Simulation summary

Compound & Symmetry & System & Method & Remark & Magnetic moment [Bohr magnetons per atom] & experiment \\
\hline
ordered GdInSe$_{2.5}$S$_{0.5}$ & Cm & - & r²SCAN+D3(BJ) & - & 1.4 & - \\
D03 Fe$_{3}$Ge & - & under uniaxial strain of +1.2% in the [111] direction & PBEsol+SOC & - & 1.4 & unstrained Fe3Ge (Fm-3m): saturation moment per atom = 1.323 μB (saturation magnetisation) \\
Cr$_{2}$WNi$_{9}$ & P$\bar{3}$m1 & - & DFT-r2SCAN & - & 0.5 & - \\
Ag$_{4}$RhNi & I422 & - & optB86b-vdW & - & 0.2 & - \\
Fe$_{6}$ZnGe & P4/mmm & under biaxial strain of +1.6% in the (001) plane & DFT-PBEsol & - & 1.7 & - \\
Fe$_{3}$CoMn$_{2}$ & P4/mmm & pressure: 10 GPa & BEEF-vdW & doubtful & 0.5 & - \\
SrRuFeB$_{2}$ & I$\bar{4}$m2 & - & DFT-PBEsol & - & 0.3 & - \\
EuIr3B2 & P6/mmm & - & LDA (VWN) & - & 1.1 & - \\
RhAu & I4$_{1}$/amd & cell parameters taken from RhPt & DFT-HSE06 & - & 0.6 & - \\
Sc$_{2}$MnFeAu$_{8}$ & I4/mmm & - & DFT (LDA) & - & 0.6 & - \\
CuCrO$_{2}$ & Cmcm & pressure: 1.5 GPa & DFT-HSE06 & - & 0.0 & - \\
TiWS2Te2 & P-6m2 & -2% uniaxial strain along [11-20] & DFT (LDA) & doubtful & 0.0 & - \\